Computed values

* Bi$_2$CdS$_4$ in No. 227: r2SCAN+D4 energy of formation -0.5 eV/atom
* ordered LiHg$_{0.5}$Cd$_{0.5}$Sb in No. 115: r2SCANh energy of formation -0.4 eV/atom
* Ir2Pt2Be5 in I4/mmm: r2SCAN+rVV10 energy of formation -0.7 eV/atom
* C$_2$OsTh$_2$ in No. 139: vdW-DF3-opt2 energy of formation -0.3 eV/atom
* Zn<sub>3</sub>Au<sub>2</sub>K in P6/mmm, no. 191: DFT-LDA energy of formation -0.2 eV/atom
* Cl$_3$LiRa in No. 167: r2SCAN meta-GGA energy of formation -2.6 eV/atom
* Bi2Si2Se3I2 in P-3m1: r2SCAN+D4 energy of formation -0.3 eV/atom
* BaO$_8$Re$_2$ in No. 146: r2SCAN meta-GGA energy of formation -2.2 eV/atom
* ClRe$_3$Se$_4$ in No. 2: r2SCAN+rVV10 energy of formation -0.6 eV/atom
* Sb2BrClF4 in Pm: r2SCAN+rVV10 energy of formation -1.9 eV/atom
* F$_3$K$_3$O$_3$W in No. 146: r2SCAN+rVV10 energy of formation -2.8 eV/atom
* monoclinic Cl$_6$Na$_2$Zr: r2SCAN meta-GGA energy of formation -2.1 eV/atom; vs observed: Cl6Na2Zr (P-3m1): formation enthalpy -1835 kJ/mol (298 K)
* CuHg$_2$IS$_2$ in No. 36: r2SCAN meta-GGA energy of formation -0.3 eV/atom
* B$_2$BeO$_6$Th in No. 29: r2SCAN meta-GGA energy of formation -3.1 eV/atom
* cubic NaO$_3$Ta in No. 221: r2SCAN+rVV10 energy of formation -2.9 eV/atom; vs observed: NaO3Ta (orthorhombic perovskite, Pnma): formation enthalpy -1378 kJ/mol (powder, 298 K, oxide melt solution calorimetry with thermochemical cycle)
* rock-salt YAs in Fm-3m: r2SCAN+rVV10 energy of formation -1.8 eV/atom; vs observed: formation enthalpy -77.4 kcal/mol (NaCl structure)
* H$_4$Ni$_3$Rh in No. 221: r2SCAN meta-GGA energy of formation 0.0 eV/atom
* LiMoP in No. 216: r2SCAN meta-GGA energy of formation -0.3 eV/atom
* Zn2Al in P63/mmc: r2SCAN meta-GGA energy of formation 0.1 eV/atom
* BiHg3S4Cl in P63mc: r2SCAN meta-GGA energy of formation -0.4 eV/atom
* BiLaO$_2$Te in No. 141: r2SCAN+rVV10 energy of formation -2.2 eV/atom
* Li$_7$Se$_2$Tl in No. 139: r2SCAN+rVV10 energy of formation -0.9 eV/atom
* InLuRu$_2$ in No. 225: r2SCAN meta-GGA energy of formation -0.2 eV/atom
* CN$_2$Pb in No. 62: r2SCAN meta-GGA energy of formation 0.1 eV/atom
* BiO$_3$Zn in No. 148, ISPIN = 1: r2SCAN meta-GGA energy of formation -1.3 eV/atom
* BiLi$_3$Te$_3$ in No. 148: r2SCAN+rVV10 energy of formation -0.8 eV/atom
* I$_3$Sb in No. 167: r2SCAN+rVV10 energy of formation -0.3 eV/atom; vs observed: I3Sb (R-3): formation enthalpy -100 kJ/mol, or -0.26 eV per atom (at 298 K)
* CaIn2Pb in P4/mmm: r2SCAN meta-GGA energy of formation -0.4 eV/atom
* B$_2$Na$_3$O$_6$Sc in No. 164: r2SCAN meta-GGA energy of formation -2.7 eV/atom
* half-Heusler AsIrTi in No. 216: r2SCAN meta-GGA energy of formation -1.0 eV/atom
* Ca2Rh3Bi in R-3m: r2SCAN meta-GGA energy of formation -0.5 eV/atom
* O$_5$TiW in No. 63: r2SCAN meta-GGA energy of formation -2.7 eV/atom